Simulation summary

## GaAlO3 (space group R3, rhombohedral), neutral point defect O_i, 40 atoms per supercell
DFT (LDA) results
computed widest gap near the Fermi level: 3.363 eV
computed gap between filled and empty levels: 3.363 eV
observed: GaAlO3 (alloy, R-3c): band gap = 6.45 eV (film, XPS energy-loss onset)

## TiO2-II
PBE0 results
computed widest gap near the Fermi level: 4.887 eV
computed gap between filled and empty levels: 4.887 eV
observed: TiO2 (Pbcn): band gap = 3.18 eV (powder, nanostructure, valence-loss EELS and UV-VIS diffuse reflectance)

## Na3BiSe4 (space group I-43m)
HSE06+D3(BJ) results
computed widest gap near the Fermi level: 1.844 eV
computed gap between filled and empty levels: 0.860 eV

## CsKH2F4 (space group I422, tetragonal), (001) biaxial strain, ε∥ = -1.5%
RPBE results
computed widest gap near the Fermi level: 6.988 eV
computed gap between filled and empty levels: 6.988 eV

## TiSiC2 (space group R3m, rhombohedral)
HSEsol results
computed widest gap near the Fermi level: 2.062 eV
computed gap between filled and empty levels: 2.062 eV

## Bi2Sb2S3Te3, point defect Sn_Bi in a sheet, 1 of 4 replaced
HSEsol results
computed widest gap near the Fermi level: 0.329 eV
computed gap between filled and empty levels: 0.000 eV

## SnSi4C5 (space group P3m1, trigonal)
GFN1-xTB (tight binding) results
computed widest gap near the Fermi level: 1.811 eV
computed gap between filled and empty levels: 1.811 eV

## InGa3Al2N6 (space group Cm, monoclinic), point defect Mn_Al (site 1 of 2), with 25% manganese
DFT (PBE) results
remark: doubtful
computed widest gap near the Fermi level: 0.326 eV

## InGaAlAs3 (space group P3m1, trigonal), point defect Si_Al, with 25% silicon
DFT (r2SCAN) results
remark: doubtful
computed widest gap near the Fermi level: 0.462 eV

## Ga2AlInO6 (space group Cm, monoclinic), point defect Zn_Ga (4-fold site), 1 of 6 replaced
r2SCAN+D3(BJ) results
computed widest gap near the Fermi level: 2.577 eV
computed gap between filled and empty levels: 0.018 eV

## BeBr2 (space group P3121, trigonal)
DFT (PBE) results
computed widest gap near the Fermi level: 5.011 eV
computed gap between filled and empty levels: 5.011 eV

## Pb3SSeTe (space group P3m1, trigonal), neutral point defect v_Pb (next to 3 S and 3 Se), 24 atoms per supercell
DFT (PBE) results
computed widest gap near the Fermi level: 0.702 eV
computed gap between filled and empty levels: 0.000 eV